DFT results

- LaCrO3 (R-3c), -1.5% biaxial strain in the (10-10) plane: mBJ magnetization M 0.00 Bohr magnetons per atom
- Mn2FeGa (P4/mmm): r2SCAN+SOC magnetization M 1.82 Bohr magnetons per atom [observed: Mn2FeGa (tetragonal Heusler (D0_22-type), I4/mmm): saturation moment per atom = 0.1775 μB (5 K, magnetometry)]
- In5FeY3 (P-62m): DFT (LDA) (remark: not the ground state) magnetization M 0.15 Bohr magnetons per atom
- Al3Cu8CoTi4 (P4/mmm): DFT-PBEsol magnetization M 0.22 Bohr magnetons per atom
- Mn3AuN (P-4m2), +1.5% biaxial strain in the (110) plane: DFT-r2SCAN magnetization M 0.00 Bohr magnetons per atom
- Cr3Fe2O8 (R3m): HSE03 (remark: doubtful: the run may have ended in a false, metastable or unconverged electronic or spin state) magnetization M 0.46 Bohr magnetons per atom
- BiCuCo (F-43m): optPBE-vdW magnetization M 0.35 Bohr magnetons per atom
- Co6NiGe (P-6m2): DFT-PBEsol magnetization M 1.16 Bohr magnetons per atom
- Ga2MnSe4 (I-4), uniaxial [001] strain of +0.5%: WC magnetization M 0.71 Bohr magnetons per atom
- Y5CoLi4 (P4/mmm): DFT-HSE06 magnetization M 0.14 Bohr magnetons per atom
- Sr2FeAsO6 (I4/m), spins ferromagnetic: DFT-HSE06 magnetization M 0.50 Bohr magnetons per atom
- Fe4ReV (F-43m): SCAN (remark: doubtful) magnetization M 1.39 Bohr magnetons per atom